Simulation summary

At the PET-OMat-S (machine-learned potential) level, Al2AsBi (space group P3m1) (on the lattice of Al2AsSb) shows an arithmetic mean of the Voigt and Reuss shear moduli of 26.38 GPa, a polycrystalline Young's modulus (Hill) of 69.46 GPa, a second-order elastic constant C11 of 98.08 GPa, a second-order elastic constant C12 of 47.67 GPa, a second-order elastic constant C13 of 39.86 GPa and a second-order elastic constant C33 of 118.1 GPa.

At the DFT (PBEsol) level, GeSi5N8 (space group Pm) (+2% biaxial strain in the (001) plane, other dimensions held) shows a calculated minimum vertical band gap of 3.832 eV.

According to PET-MAD-S 1.6 (machine-learned potential), zinc blende InP (space group F-43m, no. 216) has a cell volume per atom of 26 Å³ per atom. Measurements on InP (F-43m) find a volume of 25.41 Å³/atom (diffraction).

According to PBE+U, LiCaMnF6 (space group Cc) has an a-axis length of 5.116 Å, a unit cell dimension b of 9.174 Å, a c of 9.925 Å and a conventional unit cell angle β of 91.00 °.

According to DFT (r2SCAN), AgCrZrTe₄ (space group P2/m, no. 10) (remark: doubtful) has a DOS near EF (about ±0.2 eV) of 0.112 states/eV per atom and a spin polarization near EF of 46.00 %.

According to revPBE, Ca₃MnReSe₇ (space group I4mm, no. 107) has a DOS near EF (about ±0.4 eV) of 0.472 states/eV per atom, a spin polarization near EF of -1.29 % and a largest atomic spin magnetic moment of 3.824 Bohr magnetons.

According to HSE06@PBE, In2Ga2P3As (space group Pm) has a calculated minimum vertical band gap of 0.956 eV.

At the DFT (PBE) level, Al3PAsSb (space group P3m1) shows an a-axis length of 4.113 Å, a c of 10.12 Å, a mass density of 3.458 g/cc and an average distance from each atom to its closest neighbor of 2.469 Å.

At the DFT (PBE) level, AuCuSn₈ (space group C222, no. 21) shows an a-axis length of 6.549 Å, a unit cell dimension b of 11.83 Å, a c of 6.585 Å, a mass density of 7.878 g/cc, an average distance from each atom to its closest neighbor of 2.823 Å and a shortest center-to-vertex distance in the Sn coordination polyhedron of 2.811 Å.

According to PBE+D3(BJ), TaWS4 (space group P2/m) has a DOS near EF (about ±0.2 eV) of 0.494 states/eV per atom.

According to PBEsol+D3, In₂AlN₃ (space group P3m1, no. 156) (-1% biaxial strain in the (0001) plane) has a conduction-band effective mass of 0.08 m_e.

At the revPBE+D3 level, MgCdZnO₃ (space group P3m1, no. 156) (+1.5% uniaxial strain along [0001]) shows a strain-induced change in total energy of 1.444 meV atom⁻¹ and a tension-positive uniaxial stress of 2.358 GPa.

According to r2SCAN+rVV10, ZrNiSi₂ (space group Pmn2₁, no. 31) (remark: doubtful: it includes the strain energy of another functional's geometry) has a formation enthalpy of -0.7 eV per atom.

According to DFT (PBE), Pd₃Fe (space group Pm-3m, no. 221) (on the lattice of Co3Fe) has a compression modulus of 580 GPa. In the lab, Pd3Fe (atomically ordered cubic (Cu3Au type), Pm-3m) shows a bulk modulus of 183 GPa (high-pressure powder neutron diffraction).

According to DFT (PBEsol), Ba2Cu2PSb (space group P-6m2) (+1% biaxial strain in the (0001) plane) has a DOS near EF (about ±0.2 eV) of 0.198 states/eV per atom, a strain-induced change in total energy of 1.771 meV atom⁻¹ and an average of the two in-plane principal stresses (tension taken as positive) of 1.046 GPa.

At the PBE+D3(BJ) level, TlGaSeTe (space group P-6m2, no. 187) (+3% biaxial strain in the (0001) plane) shows a cell volume per atom of 31 Å³ per atom.

At the GFN1-xTB (tight binding) level, ordered Ge₀.₇₅Sn₀.₂₅ (space group P-3m1, no. 164) (-1.6% biaxial strain in the (0001) plane) shows a wavenumber of the lowest-lying optical phonon at the Brillouin zone centre (negative if imaginary) of 26.13 cm-1.

According to DFT (r2SCAN), BeLu2P2S (space group P-6m2) has a mh* (harmonic average over directions) of 0.428 m_e.

At the vdW-DF-cx level, Ge₂SbGaTe₅ (space group P3m1, no. 156) (-1.5% biaxial strain in the (0001) plane) shows a DOS near EF (about ±0.2 eV) of 0.334 states/eV per atom.

At the PBE+U level, a nanosheet of FeCrO₄ shows a net spin moment of 1.0 μ_B/atom.

According to DFT (PBEsol), MgGeN₂ (space group R3m, no. 160) has an arithmetic mean of the Voigt and Reuss shear moduli of 69.97 GPa, a polycrystalline Young's modulus (Hill) of 179.8 GPa, a second-order elastic constant C11 of 260.9 GPa, a second-order elastic constant C12 of 94.61 GPa and a second-order elastic constant C13 of 59.97 GPa.

According to WC, Ba3HfTi2O9 (space group Amm2) (remark: doubtful: it includes the strain energy of another functional's geometry) has a formation enthalpy of -3.3 eV per atom.

According to RPBE, ScSbGe₂Te₂ (space group P4mm, no. 99) has a DOS near EF (about ±0.2 eV) of 0.477 states/eV per atom.

According to DFT (PBE), ferroelectric LiNbO₃ (+0.75% biaxial strain in the (0001) plane) has a (0001) out-of-plane strain of -0.406 %.